Simulation summary

At the HSE06 level, cubic Cu3AsSe4 (P-43m) (at 0.5 GPa) shows a mean atomic volume of 21.4 Å³/atom.

According to PBEsol, Ti3MoCuNi (I4/mmm) (-1% biaxial strain in the (110) plane) has a mean atomic volume of 14.0 Å³/atom.

At the r2SCAN level, AlGa3N3P (Cm) shows a mean atomic volume of 13.2 Å³/atom.

According to r2SCAN+SOC, orthorhombic TiWPtAl3 (Amm2) has a mean atomic volume of 15.0 Å³/atom.

At the r2SCAN level, hexagonal BaSi2 (P6/mmm) (-1% biaxial strain in the (11-20) plane) shows a mean atomic volume of 24.9 Å³/atom. Experimentally, unstrained BaSi2 (P6/mmm) has a volume of 26.87 Å³/atom (diffraction).

According to LDA, alpha-CdSO4 (Pmn21) (at 4 GPa) has a mean atomic volume of 11.1 Å³/atom. Experiment gives CdSO4 (Pmn21) at ambient pressure a volume of 12.12 Å³/atom (diffraction).

At the WC level, cubic Ba2AuAs (Fm-3m) shows a mean atomic volume of 29.9 Å³/atom.

According to r2SCAN+SOC, orthorhombic TiWMoSi6 (Fmm2) has a mean atomic volume of 13.6 Å³/atom.